Simulation summary

Crystal & Symmetry & System & Functional & Remark & Result & expt. \\
\hline
3R-tungsten(IV) sulfide & - & +1.2% [11$\bar{2}$0] uniaxial strain & rev-vdW-DF2 & - & average Poisson strain -0.270 % & - \\
TaTiC2 & P-6m2 & - & HSE06 hybrid DFT & - & computed band gap 0.0 eV & - \\
Ca4GeS5 & I4 & - & r2SCAN meta-GGA & doubtful & m$_{e}$* 0.46 m0 & - \\
LiTiPtAl & F$\bar{4}$3m, #216 & at the lattice parameters of LiTiPtGa & HSE06 hybrid DFT & - & computed band gap 1.7 eV & - \\
InAl$_{3}$N$_{2}$Sb$_{2}$ & Cm, #8 & - & HSE06 hybrid DFT & - & computed band gap 0.0 eV & - \\
FeBe$_{3}$ & P4/mmm, #123 & +1.6% [110] uniaxial strain & r2SCAN+SOC & not the ground state & net magnetization 0.0 Bohr magnetons per atom & - \\
Nb$_{11}$Os & Immm, #71 & - & r2SCAN meta-GGA & - & lowest Γ-point phonon frequency excluding acoustic modes (imaginary reported as negative) 112.8 cm^-1 & - \\
MgSnF6 & Fm-3m & - & DFT (PBEsol) & - & G$_{VRH}$ 38.32 GPa; polycrystalline Young's modulus (Hill) 98.93 GPa; second-order elastic constant C$_{11}$ 193.4 GPa; second-order elastic constant C$_{12}$ 21.48 GPa; second-order elastic constant C$_{44}$ 20.76 GPa & - \\
Zn$_{5}$S$_{2}$Te$_{3}$ & R3m, #160 & - & r2SCAN meta-GGA & - & computed minimum direct band gap 0.789 eV & - \\
GaAl$_{3}$N$_{4}$ & C2/m, #12 & -1% equibiaxial strain in (001) & GLLB-SC & - & computed band gap 5.3 eV & Al0.75Ga0.25N (alloy, wurtzite, P63mc): band gap 5.25 eV (film, 300 K, deep-UV photoluminescence) \\
GaCuO$_{2}$ & C2/m, #12 & - & DD-r2SCANH & - & computed band gap 2.7 eV & GaCuO2 (Pna21): band gap 1.47 eV (powder, diffuse reflectance absorption edge) \\
AgCNS & C2/c, #15 & under 16 GPa pressure & r2SCAN meta-GGA & - & V/N 13 Å³/atom & AgCNS (C2/c) at ambient pressure: volume 18.00 Å³/atom (293 K, diffraction) \\